{"formula": "TaNb2Ge2", "sg": "P4/mbm", "case": "(100) facet, 10.2 Å thick film", "xc": "r2SCAN+SOC", "density of states within about 0.2 eV of the Fermi level [states/eV per atom]": 0.513}
{"formula": "La3Pt2CuIn3", "sg": "P-62m", "case": "(10-10) surface, 13.3 Å film", "xc": "PBEsol", "surface energy [J/m2]": 1.24}
{"formula": "akimotoite (MgSiO3)", "sg": "R-3", "case": "Sb substituting for Mg, 1 in 14", "experimental value": "undoped MgSiO3 (enstatite, Pbca): band gap = 8.8 eV (300 K, normal-incidence specular reflectance)", "xc": "r²SCAN", "remark": "doubtful: the cell isn't fully relaxed", "calculated widest gap near the Fermi level [eV]": 2.284, "calculated gap between filled and empty levels [eV]": 1.548}
{"formula": "HfAgCu", "sg": "P4/mmm", "xc": "MACE-MPA-0 (machine-learned potential)", "volume [Å³/atom]": 16.9}
{"formula": "delafossite CuAlO2", "sg": "R-3m", "xc": "HISS", "calculated widest gap near the Fermi level [eV]": 4.426, "calculated gap between filled and empty levels [eV]": 4.426}
{"formula": "Ge5Te6", "sg": "C2/m", "case": "neutral Ge vacancy (site 1 of 3), 33-atom cell, Ge-rich", "xc": "PET-MAD-S 1.6 (machine-learned potential)", "remark": "doubtful: it includes the strain energy of another functional's geometry", "defect formation energy [eV]": 1.20}
{"formula": "V5Al3", "sg": "I4/mmm", "case": "(100) surface, 9.1 Å film", "xc": "HISS", "density of states within about 0.2 eV of the Fermi level [states/eV per atom]": 0.481}
{"formula": "Ti4Mo", "sg": "I4/m", "xc": "HSE06", "calculated band gap [eV]": 0.00}
{"formula": "CdAs2", "sg": "I4122", "experimental value": "band gap = 0.99 eV (300 K, optical absorption)", "xc": "DSH", "calculated widest gap near the Fermi level [eV]": 0.948, "calculated gap between filled and empty levels [eV]": 0.948}
{"formula": "Ag4Al7", "sg": "C2/m", "case": "(001) facet, 13.1 Å thick film", "xc": "HSE06", "work function [eV]": 4.32}
{"formula": "Cd4MnS4Se", "sg": "I-4", "case": "(100) facet, 4.6 Å thick film", "xc": "HISS", "ionization energy [eV]": 6.91}
{"formula": "MgLa2HfO6", "sg": "R-3", "case": "(11-20) facet, 11.4 Å thick film", "xc": "HSE06", "calculated smallest direct gap [eV]": 5.226}